Calculated properties

| crystal | symmetry | functional | remark | top optical phonon [cm⁻¹] | expt. |
|---|---|---|---|---|---|
| Ga5SbAs6 | P3m1 | PET-OMat-S (machine-learned potential) | without LO-TO splitting | 252 | - |
| rhombohedral ScAlO3 | R32, #155 | MACE-MPA-0 (machine-learned potential) | without LO-TO splitting | 654 | - |
| trigonal MgHgO2 | P3m1, #156 | DFT-PBEsol | without LO-TO splitting | 563 | - |
| K2PtC2 | P-3m1 | DFT-PBEsol | without LO-TO splitting | 1795 | highest zone-centre phonon = 1840 cm⁻¹ (powder, Raman) |
| LuYAl2O6 | Imm2 | DFT-PBEsol | without LO-TO splitting | 755 | - |
| rhombohedral Ga2SeS | R3m, #160 | PBEsol+D3(BJ) | without LO-TO splitting | 343 | GaSe0.5S0.5 (alloy, layered hexagonal, P63/mmc): highest zone-centre phonon = 340 cm⁻¹ (Raman spectroscopy) |
| hexagonal Ta5P6 | P6_3/mcm, #193 | PET-OMat-S (machine-learned potential) | without LO-TO splitting | 406 | - |
| Li2PdSb | F-43m | DFT-PBEsol | without LO-TO splitting | 368 | - |